Computed values

compound	space group	method	result	experiment
HgZn2S3	Cc	r²SCAN	bulk modulus B 71 GPa	-
Pd3Te	I-4, no. 82	r²SCAN	volume per atom 17.4 A^3/atom	-
Sc2Ti2O7	C2/c	r2SCAN+U+rVV10	volume per atom 10.8 A^3/atom	-
ilmenite-type manganese metagermanate	-	r²SCAN	largest atom-resolved magnetic moment 4.11 μ_B; saturation magnetization 0.00 T; energy advantage of parallel spin alignment over the best alternative arrangement -57 meV per magnetic atom	ordered moment = 4.6 μB (for Mn, at 4.2 K, by neutron diffraction, on a powder)